TPSS gives a neutral mercury vacancy (V_Hg) in Hg4Pt [Im-3m] (Hg-rich limit, 25-atom supercell) (remark: doubtful: it includes the strain energy of another functional's geometry) a formation energy of 1.13 eV.
HSEsol predicts that arsenic replacing oxygen (As_O) in anatase-type O2Sn [I4_1/amd] (1/20 substitution) (remark: doubtful) has a theoretical widest gap near the Fermi level of 1.085 eV. Experiment gives undoped O2Sn (rutile, P42/mnm) a band gap of 3.7 eV (0 K).
SevenNet-l3i5+D3(BJ) (machine-learned potential) gives TiO2 [P3121] a formation energy of -2.93 eV per atom. In experiments on TiO2 (phase not stated), the formation enthalpy is -944.7 kJ/mol (298 K).
r2SCAN gives GeHfO4 [Cmmm] a volume of 11.0 Å³ per atom. When GeHfO4 (I41/a) is measured, the volume is 10.34 Å³/atom (diffraction).
PBEsol+D3(BJ) predicts that the (001) surface of LiAlO2 [P41212] (9.4 Å film) has an ionization energy of 6.33 eV.
PBE+D3(BJ) gives a two-dimensional crystal of HfS2Se2Zr [Cm] (thickness of 3 layers) an electron affinity of 5.22 eV.
PBEsol gives silicon replacing bismuth (Si_Bi) in a sheet of Bi2Te3 (doped with 25% silicon) a work function of 4.94 eV.
LDA predicts that AlB2GaN4 [P3m1] has a lattice constant a of 2.839 Å and a lattice constant c of 9.409 Å.